LaTiTaNbO8 (P2) by HSE06 → magnetization M 0.08 μB per atom
vacancy-ordered double perovskite cesium hexachloropalladate(IV) (Fm-3m, no. 225) by PBE → conduction-band effective mass 1.11 mₑ
Ca<sub>3</sub>ZnO<sub>4</sub> (Pm-3m, no. 221) by LDA (VWN) → calculated direct gap E<sub>g</sub>,dir 1.046 eV
Hf2RuNi (Immm) by PBE → density ρ 12.91 g/cm3, average nearest-neighbor distance 2.762 angstrom, lattice parameter a 6.383 angstrom, unit-cell parameter b 6.423 angstrom, length of lattice vector c 12.97 angstrom
CdZn5O6 (Cm) by PBE → lattice parameter a 17.45 angstrom, unit-cell parameter b 3.323 angstrom, length of lattice vector c 5.377 angstrom, density ρ 5.701 g/cm3, average nearest-neighbor distance 2.010 angstrom, angle between the a and c axes of the conventional cell 90.29 degrees
Eu<sub>3</sub>WC<sub>7</sub> (Cmcm, no. 63) by PBE+U → lattice parameter a 3.885 angstrom, unit-cell parameter b 13.39 angstrom, length of lattice vector c 13.05 angstrom
RhCoAl<sub>2</sub> (P4/mmm, no. 123) by PBE (remark: without LO-TO splitting) → top zone-centre optical mode 410 cm^-1
Zr<sub>3</sub>GeO<sub>8</sub> (I-42m, no. 121), +2% uniaxial strain along [110] by AM05 → calculated direct gap E<sub>g</sub>,dir 4.038 eV
B<sub>2</sub>PN (P-4m2, no. 115) by r²SCAN → calculated direct gap E<sub>g</sub>,dir 0.702 eV
CdHgZn2S4 (P3m1), at 2 GPa by PBE (remark: without LO-TO splitting) → top zone-centre optical mode 334 cm^-1
Cs2TiCl6 (Fm-3m), at 4.5 GPa by PBEsol → volume per atom 24.1 Å^3/atom; vs lab value: Cs2TiCl6 (Fm-3m) at ambient pressure: volume = 29.64 Å³/atom (diffraction)
titanium dioxide (P3<sub>2</sub>21, no. 154), on the lattice of GeO2 by LDA+U (remark: doubtful) → directionally averaged hole effective mass (harmonic mean) 1.579 mₑ; vs lab value: unstrained TiO2 (anatase, I41/amd): hole mass = 0.8 m_e (298 K)
alpha-silicon nitride, -1% biaxial strain in the (0001) plane by PBEsol → lattice parameter a 7.717 angstrom, length of lattice vector c 5.685 angstrom, density ρ 3.179 g/cm3, average nearest-neighbor distance 1.731 angstrom, minimum first-shell coordination distance d<sub>min</sub> of Si 1.726 angstrom, maximum distance from Si to its first-shell neighbors 1.753 angstrom; vs lab value: unstrained Si3N4 (α, P31c): a = 7.75, c = 5.62 Å, density = 3.2 g/cm³ (300 K)
TiFePd<sub>3</sub>Ni<sub>3</sub> (P-4m2, no. 115) by SevenNet-l3i5 (machine-learned potential) → lowest zone-centre optic mode frequency (negative when imaginary) 86.65 cm^-1
cadmium telluride by AM05 → conduction-band effective mass 0.06 mₑ; vs lab value: electron mass = 0.1 m_e (298 K)
ZrCoBi (F-43m), -1% uniaxial strain along [001] by PBE (remark: without LO-TO splitting) → top zone-centre optical mode 211 cm^-1
Ba<sub>2</sub>SrHf<sub>3</sub>O<sub>9</sub> (Cmmm, no. 65) by vdW-DF-cx (remark: doubtful: it includes the strain energy of another functional's geometry) → formation energy per atom -3.65 eV/atom
LuAgPF (R3m), at 8 GPa by PBE+D3(BJ) → calculated energy band gap 0.49 eV
SrHfTe6, sheet by revPBE → density of states N(E) averaged over approximately E<sub>F</sub> ± 0.2 eV 0.360 states/eV per atom
WGeSi (I4mm, no. 107), +1.5% biaxial strain in the (100) plane by vdW-DF2 → density of states N(E) averaged over approximately E<sub>F</sub> ± 0.2 eV 0.213 states/eV per atom, average Fermi velocity 4.644 10⁵ m/s
MnFePt<sub>6</sub> (P4/mmm, no. 123) by PBE → density of states N(E) averaged over approximately E<sub>F</sub> ± 0.2 eV 0.837 states/eV per atom, spin polarization near the Fermi level 1.72 %, highest spin magnetic moment among all atomic sites 3.827 Bohr magnetons
InGaY<sub>2</sub>N<sub>4</sub> (P-42m, no. 111) by PBE+D2 → calculated direct gap E<sub>g</sub>,dir 0.466 eV
silica (C2, no. 5) by PBE+D3 → formation energy per atom -2.68 eV/atom; vs lab value: SiO2 (alpha, P3121): formation enthalpy = -910.94 kJ/mol (298 K)
hexagonal close-packed titanium, -1% biaxial strain in the (0001) plane by PBEsol → calculated energy band gap 0.00 eV; vs lab value: unstrained Ti (P63/mmc): band gap = 0 eV (a metal, no gap)
Pd<sub>4</sub>ZnPb (P-6m2, no. 187) by PET-OMat-S (machine-learned potential) → lowest zone-centre optic mode frequency (negative when imaginary) -34.14 cm^-1
NbWS<sub>3</sub>Te (Pm, no. 6), -1% biaxial strain in the (001) plane by PBE+D3(BJ) → lattice parameter a 5.682 angstrom, unit-cell parameter b 3.272 angstrom, length of lattice vector c 12.36 angstrom, density ρ 7.233 g/cm3, average nearest-neighbor distance 2.470 angstrom, minimum first-shell coordination distance d<sub>min</sub> of Nb 2.413 angstrom
RuPtPdNi (Pmmm) by PBEsol → volume per atom 13.4 Å^3/atom
Cs<sub>4</sub>I<sub>3</sub>Br (Im-3m, no. 229), at 1.5 GPa by PBEsol → calculated direct gap E<sub>g</sub>,dir 3.891 eV
ScAlN2 (C2/m) by PBE → static dielectric constant 22.1
MgCdZn<sub>2</sub>O<sub>4</sub> (Pmm2, no. 25), -2% biaxial strain in the (100) plane by MACE-MPA-0 (machine-learned potential) → volume per atom 13.1 Å^3/atom
MnSe (R-3m), -1% biaxial strain in the (0001) plane by HSE06 (remark: doubtful: it includes the strain energy of another functional's geometry) → strain energy E<sub>s</sub> 5.424 meV atom⁻¹
potassium tantalate (Amm2, no. 38) by LDA → volume per atom 12.3 Å^3/atom; vs lab value: KTaO3 (Pm-3m): volume = 12.69 Å³/atom (298 K, diffraction)